{"formula": "InAl2Sb3", "sg": "Cc", "case": "(010) surface, 6.7 Å film", "xc": "WC", "ionization potential [eV]": 4.8}
{"formula": "intermetallic Ti2Ag(101) surface", "sg": "No. 139", "case": "14.1 Å thin film", "xc": "r2SCAN meta-GGA", "mean distance to the nearest neighbour [Å]": 2.779, "distance between the film's outermost nuclei [Å]": 12.89, "shortest distance between two atoms [Å]": 2.648}
{"formula": "InCrO2 (indium chromium oxide)", "sg": "No. 166", "case": "(11-20)-oriented surface, 6.0 Å thin film", "xc": "HSE06 hybrid DFT", "calculated band gap [eV]": 0.4}
{"formula": "Ti2Cu3Si (titanium copper silicide)", "sg": "No. 194", "case": "(10-10)-oriented surface, 8.4 Å thin film", "xc": "HSEsol", "work function [eV]": 3.9}
{"formula": "Cs3TcO4 (cesium technetium oxide)", "sg": "No. 121", "xc": "DFT (PBEsol)", "electron effective mass [m_e]": 1.05}
{"formula": "indium(III) sulfide (In2S3)", "sg": "No. 36", "case": "sheet, 1-layer slab", "xc": "HSEsol", "calculated band gap [eV]": 2.8, "measured": "bulk In2S3 (β, I41/amd): band gap = 2.1 eV (indirect)"}
{"formula": "Ti3C2O", "sg": "No. 12", "xc": "DFT (PBEsol)", "volume [Å³/atom]": 10}
{"formula": "double perovskite LiLa2ReO6", "xc": "DFT (PBEsol)", "density of states within about 0.4 eV of the Fermi level [states/eV per atom]": 0.376, "spin polarisation near the Fermi level [%]": 76.39, "largest spin moment on one atom [μB]": 0.964}
{"formula": "SrOs2O6 (strontium osmium oxide)", "sg": "No. 162", "case": "(10-11)-oriented surface, 3.4 Å thin film", "xc": "HISS+SOC", "ionization potential [eV]": 5.2}
{"formula": "intermetallic Sc2Ni3Zn(10-10) surface", "sg": "No. 194", "case": "12.9 Å thin film", "xc": "r²SCAN+rVV10", "calculated band gap [eV]": 0.0}
{"formula": "CdGaSbTe", "sg": "No. 160", "case": "Sn incorporated on the Ga sublattice, on 1 of 7 sublattice sites", "xc": "SCAN", "calculated gap between filled and empty levels [eV]": 0.000}
{"formula": "zirconium diselenide (ZrSe2)", "sg": "No. 187", "case": "sheet, 3-layer stack", "xc": "HSE03", "remark": "doubtful", "ionization potential [eV]": 5.9, "measured": "ZrSe2 (P-3m1): ionisation energy = 6.12 eV (single crystal, (001) face, photoemission)"}
{"formula": "Sc2TaCo3", "sg": "P4/mmm", "xc": "PBEsol+DMFT", "largest lasting moment of a d shell in the paramagnet [μB]": 0.445, "largest instantaneous moment of a d shell [μB]": 1.488, "mass enhancement of the quasiparticles": 1.631}
{"formula": "HfTiN (hafnium titanium nitride)", "sg": "No. 12", "case": "(001)-oriented surface, 4.8 Å thin film", "xc": "PBEsol+DMFT", "calculated band gap [eV]": 0.0}
{"formula": "hafnium digermanide (HfGe2)", "sg": "No. 63", "case": "(110)-oriented surface, 14.7 Å thin film", "xc": "r²SCAN+D3(BJ)", "surface energy [J/m2]": 1.9}
{"formula": "intermetallic Au2Bi3", "sg": "No. 194", "xc": "MACE-MPA-0 (machine-learned potential)", "elastic constant C44 [GPa]": 14.69, "Poisson's ratio (Hill average)": 0.421, "longitudinal speed of sound in a polycrystal [km/s]": 2.492, "transverse speed of sound in a polycrystal [km/s]": 0.921, "elastic Debye temperature [K]": 102.5}